DFT results

Task: estimate the r2SCAN meta-GGA result for Zr6NiSb2 (P-62m).
Answer: direction-averaged CLTE at 300 K (full QHA with r2SCAN) 8.4 10⁻⁶/K and percentage of the positive CTE contribution offset by negative-Grüneisen modes at 300 K (r2SCAN) 0.00 %

Task: estimate the r2SCAN meta-GGA result for RbNa3Li12Si4O16 (#87).
Answer: direction-averaged CLTE at 300 K (full QHA with r2SCAN) 18.8 10⁻⁶/K and percentage of the positive CTE contribution offset by negative-Grüneisen modes at 300 K (r2SCAN) 0.00 %

Task: estimate the r²SCAN+rVV10 result for CaZrBi (P4/nmm).
Answer: direction-averaged CLTE at 300 K (full QHA with r2SCAN) 11.8 10⁻⁶/K and percentage of the positive CTE contribution offset by negative-Grüneisen modes at 300 K (r2SCAN) 0.00 %

Task: estimate the r2SCAN meta-GGA result for BaCa2O3 (#164).
Answer: direction-averaged CLTE at 300 K (full QHA with r2SCAN) 15.2 10⁻⁶/K and percentage of the positive CTE contribution offset by negative-Grüneisen modes at 300 K (r2SCAN) 0.00 %

In the lab, Th (Fm-3m) shows a linear thermal expansion coefficient of 11.1 10⁻⁶/K (fcc, 293 to 373 K).
Q: What does r2SCAN meta-GGA give for thorium (#225)?
A: The direction-averaged CLTE at 300 K (full QHA with r2SCAN) is 12.5 10⁻⁶/K and the percentage of the positive CTE contribution offset by negative-Grüneisen modes at 300 K (r2SCAN) is 0.00 %.

Task: estimate the r²SCAN+rVV10 result for HfTiN2 (R-3m).
Answer: direction-averaged CLTE at 300 K (full QHA with r2SCAN) 6.9 10⁻⁶/K and percentage of the positive CTE contribution offset by negative-Grüneisen modes at 300 K (r2SCAN) 0.00 %

Task: estimate the r²SCAN+rVV10 result for HgZnTe2 (#115).
Answer: direction-averaged CLTE at 300 K (full QHA with r2SCAN) 7.5 10⁻⁶/K and percentage of the positive CTE contribution offset by negative-Grüneisen modes at 300 K (r2SCAN) 28 %

Q: What does r2SCAN meta-GGA give for Sc5GeS5 (#12)?
A: The direction-averaged CLTE at 300 K (full QHA with r2SCAN) is 11.9 10⁻⁶/K and the percentage of the positive CTE contribution offset by negative-Grüneisen modes at 300 K (r2SCAN) is 0.00 %.

Experiment gives ScAlO3 (Pnma) a linear thermal expansion coefficient of 9 10⁻⁶/K (283 to 1373 K, high-temperature X-ray powder diffraction).
Task: estimate the r2SCAN meta-GGA result for ScAlO3 perovskite (Pnma).
Answer: direction-averaged CLTE at 300 K (full QHA with r2SCAN) 7.4 10⁻⁶/K and percentage of the positive CTE contribution offset by negative-Grüneisen modes at 300 K (r2SCAN) 0.00 %

Q: What does r2SCAN meta-GGA give for Ba3ZnNb2O9 (P-3m1)?
A: The direction-averaged CLTE at 300 K (full QHA with r2SCAN) is 11.5 10⁻⁶/K and the percentage of the positive CTE contribution offset by negative-Grüneisen modes at 300 K (r2SCAN) is 0.00 %.

As measured, HfN (Fm-3m) has a linear thermal expansion coefficient of 6.9 10⁻⁶/K (cubic B1, 273 to 1273 K).
Q: What does r2SCAN meta-GGA give for rock-salt HfN (Fm-3m)?
A: The direction-averaged CLTE at 300 K (full QHA with r2SCAN) is 7.1 10⁻⁶/K and the percentage of the positive CTE contribution offset by negative-Grüneisen modes at 300 K (r2SCAN) is 0.00 %.

Q: What does r2SCAN meta-GGA give for TiNiAs2 (#62)?
A: The direction-averaged CLTE at 300 K (full QHA with r2SCAN) is 13.2 10⁻⁶/K and the percentage of the positive CTE contribution offset by negative-Grüneisen modes at 300 K (r2SCAN) is 0.00 %.